Q: What does MACE-MPA-0+D3(BJ) (machine-learned potential) give for GaO3Sc in C2/m, monoclinic (remark: without LO-TO splitting)?
A: The top optical phonon is 687 cm⁻¹.

Q: What does PBE+D3 give for ordered AlP0.2As0.8 in R3m, rhombohedral (remark: doubtful: it includes the strain energy of another functional's geometry)?
A: The energy of formation is -0.55 eV per atom.

Task: estimate the PBE result for ZrTiSe4 in P21/m.
Answer: density 5.631 g/cm³, mean distance to the nearest neighbour 2.632 Å, lattice constant a 6.847 Å, lattice constant b 3.866 Å, lattice constant c 10.65 Å and β of the conventional cell 107.9 °

Task: estimate the PBEsol result for CeORbSe in Pmm2, orthorhombic (+3.6% biaxial strain in the (001) plane).
Answer: longest distance from O to its first shell of neighbours 2.196 Å and strain normal to the (001) plane -5.016 %

Q: What does Stillinger-Weber (force field) give for CdHgSTe in R3m, rhombohedral (-1.5% biaxial strain in the (0001) plane)?
A: The lowest optical phonon at the zone centre (negative if imaginary) is 55.84 cm⁻¹.

Task: estimate the PBE+D3(BJ) result for BeS2Sn in Cm, monoclinic.
Answer: volume 19.7 Å³ per atom

Q: What does PBE give for B8CrFe in P2/m, monoclinic (-1.2% biaxial strain in the (001) plane) (remark: doubtful: the average over energy may be far from the value at the Fermi level itself, and can even change the other way)?
A: The density of states within about 0.2 eV of the Fermi level is 0.191 states/eV per atom.

Q: What does GFN1-xTB (tight binding) give for hexagonal close-packed ruthenium (-3% biaxial strain in the (10-10) plane)?
A: The volume is 13.5 Å³ per atom.
When unstrained Ru (P63/mmc) is measured, the volume is 13.57 Å³/atom (diffraction).

Q: What does r2SCAN give for BiGePd6 in R-3m, rhombohedral?
A: The volume is 16.2 Å³ per atom.

Q: What does PBE give for ordered Sn0.2Si0.8C in P3m1, trigonal?
A: The calculated smallest direct gap is 2.551 eV.

Q: What does PBEsol give for cesium hexafluoroniobate (CsNbF6) in R-3, rhombohedral (-1.5% uniaxial strain along [0001], other dimensions held)?
A: The calculated band gap is 5.61 eV.

Task: estimate the PBEsol+SOC result for zinc-blende GaAs in F-43m.
Answer: calculated band gap 0.00 eV
In the lab, it shows a band gap of 1.43 eV (zincblende).